{"formula": "A15 V3Pt", "sg": "Pm-3n", "xc": "r2SCAN", "calculated density [g/cc]": 10.53, "average nearest-neighbor distance [Å]": 2.465, "unit-cell edge length a [Å]": 4.788, "average distance from the Pt site to its 12 nearest neighbors [Å]": 2.677, "measured": "a = 4.814 Å (A15)"}
{"formula": "ordered Sn0.5Si0.5O2", "sg": "I41/amd", "xc": "PBEsol", "calculated density [g/cc]": 5.451, "average nearest-neighbor distance [Å]": 1.713, "unit cell dimension c [Å]": 6.088}
{"formula": "2H delafossite CuYO2", "xc": "PBEsol", "calculated density [g/cc]": 5.082, "average nearest-neighbor distance [Å]": 1.921, "unit-cell edge length a [Å]": 3.512, "unit cell dimension c [Å]": 11.29, "average distance from the Y site to its 6 nearest neighbors [Å]": 2.268, "measured": "a = 3.522, c = 11.42 Å (powder)"}
{"formula": "TaMoC2", "sg": "P-3m1", "xc": "PBEsol", "calculated density [g/cc]": 11.50, "average nearest-neighbor distance [Å]": 2.216, "unit-cell edge length a [Å]": 2.974, "unit cell dimension c [Å]": 5.673, "average distance from the Mo site to its 6 nearest neighbors [Å]": 2.204}